Simulation summary

Zr2OSe3 (Pnma) by r2SCAN+rVV10 -> calculated Eg^dir 1.00 eV
SnZrO3 (R-3) by r2SCAN+rVV10 -> calculated Eg^dir 3.19 eV
IrNdPbLiO6 (P21) by r2SCANh (remark: 4f levels left out) -> calculated Eg^dir 1.38 eV
Y4GaN5 (Pmn21) by r2SCAN -> calculated Eg^dir 0.64 eV
Cr22CoCd7S40 (C2) by HSE06 -> calculated Eg^dir 1.52 eV
Si3O4N2H2 (I-42m) by HSE06 -> calculated Eg^dir 6.49 eV
MoFeRbO5 (P21) by HSE06 -> calculated Eg^dir 4.31 eV
MnNiO3 (Pnnm) by r2SCAN+U -> calculated Eg^dir 1.47 eV [expt.: MnNiO3 (rhombohedral, R-3): band gap 2.2 eV (nanostructure, UV-visible absorption)]